Calculated properties

r²SCAN predicts that VCo<sub>3</sub>Ga<sub>4</sub> (P4/mmm) has a mean atomic volume of 12 Å^3/atom.
r²SCAN predicts that MgCuP (P4/nmm) has a mean atomic volume of 15 Å^3/atom.
PET-OMAD-S (machine-learned potential) gives Hf5ZrGa3N3 (Cm) a mean atomic volume of 15 Å^3/atom.
optB88-vdW predicts that CdIn<sub>2</sub>Se<sub>4</sub> (I422) has a mean atomic volume of 28 Å^3/atom.
MACE-MPA-0 (machine-learned potential) gives BaBiO2I (I4mm) a mean atomic volume of 25 Å^3/atom. Measurements on BaBiO2I (Cmcm) find a volume of 24.69 Å³/atom (diffraction).
r²SCAN predicts that InBiO<sub>2</sub> (C2/m) has a mean atomic volume of 17 Å^3/atom.
PET-OMat-S (machine-learned potential) predicts that SrCu4P2 (R-3m) has a mean atomic volume of 16 Å^3/atom.
PET-OMAD-S (machine-learned potential) predicts that RuRhAl<sub>2</sub> (Fm-3m) has a mean atomic volume of 13 Å^3/atom.